DFT results

According to r2SCAN meta-GGA, Zn2FeHf8 in C2/m has a net magnetic moment of 0.05 μB/atom.
At the r2SCAN meta-GGA level, PrCoGe2 in Cmcm shows a volume of 18.8 Å³/atom.
At the r2SCAN+U level, Li3CoCO7P in P21/m shows a formation energy of -2.17 eV/atom.
At the r2SCAN meta-GGA level, Sn3Pd4Y in Pm shows an absorption of a small sphere in water (400 to 700 nm) of 21 μm²/μm³ and an absorption of a small sphere in water (700 to 1350 nm) of 4.5 μm²/μm³.
At the r2SCAN meta-GGA level, RhInBi2O6 in P21/c shows a mean Bader basin volume (Bi) of 17.5 Å³, a mean Bader basin volume (In) of 11.8 Å³, a mean Bader basin volume (Rh) of 11.9 Å³ and a mean Bader basin volume (O) of 12.1 Å³.
According to r2SCAN meta-GGA, Sn2Pd6Te in P-62m has a reflectance (450 nm) of 47 %, a reflectance (550 nm) of 55 %, a reflectance (633 nm) of 59 % and a reflectance (650 nm) of 61 %.
At the r2SCAN meta-GGA level, GaAuV4C2 in P-6m2 shows an electrons per atom (filled shells, V 3d) of 3.9, a band centre from the Fermi level (filled shells, V 3d) of -2.64 eV, an electrons per atom (filled shells, Au 5d) of 9.6, a band centre from the Fermi level (filled shells, Au 5d) of -5.07 eV, an electrons per atom (filled shells, Ga 4s) of 1.2 and a band centre from the Fermi level (filled shells, Ga 4s) of -6.60 eV.
According to HSE06 hybrid DFT, Sr3SbAs in P21/c has a theoretical band gap of 1.13 eV.
Experiment gives CuC10N2H8Br4 (P-1) a volume of 13.83 Å³/atom (85 K, diffraction). According to r2SCAN+rVV10, CuC10N2H8Br4 in P-1 has a volume of 13.5 Å³/atom.
At the r2SCAN meta-GGA level, InZnRh2 in P4/mmm shows a plasma frequency of 5.37 eV, a rms Fermi velocity of 7.21 ×10⁵ m/s, a resistivity times mean free path of 13.4 ×10⁻¹⁶ Ω m², a lowest plasma frequency of 4.89 eV, a highest plasma frequency of 5.60 eV and a resistivity times mean free path along best axis of 12.4 ×10⁻¹⁶ Ω m².
According to r2SCAN+rVV10 shifted to the HSE06 gap, CsS2 in I-42d has a refractive index at long wavelengths of 1.92, an electronic permittivity of 3.70, a refractive index at 589 nm of 2.00, a birefringence at long wavelengths of 0.188, a birefringence at 589 nm of 0.230 and a Abbe number of 15.
According to r2SCAN+rVV10, Bi5SnLa6 in C2/m has a volume of 36.1 Å³/atom.
According to r2SCAN meta-GGA, BiInAu3 in P21/m has a plasma frequency of 5.40 eV, a rms Fermi velocity of 8.21 ×10⁵ m/s, a resistivity times mean free path of 14.6 ×10⁻¹⁶ Ω m², a lowest plasma frequency of 5.18 eV, a highest plasma frequency of 5.52 eV and a resistivity times mean free path along best axis of 13.9 ×10⁻¹⁶ Ω m².
According to r2SCAN+rVV10, La6BiSb5 in C2/m has an electrons per atom (filled shells, La 5d) of 1.9, an electrons per atom (filled shells, La 4f) of 0.2, a band centre from the Fermi level (filled shells, La 4f) of -1.15 eV, an electrons per atom (filled shells, Bi 6s) of 1.6, a band centre from the Fermi level (filled shells, Bi 6s) of -10.12 eV and an electrons per atom (filled shells, Bi 6p) of 3.7.
According to r2SCAN meta-GGA, Ag3Ca2Ge in Fmmm has an absorption of a small sphere in water (400 to 700 nm) of 27 μm²/μm³ and an absorption of a small sphere in water (700 to 1350 nm) of 6.4 μm²/μm³.
At the r2SCAN meta-GGA level, Ti6NiAl2 in P-62m shows an interband ε2 (3 eV) of 16 and an interband ε2 (5 eV) of 5.7.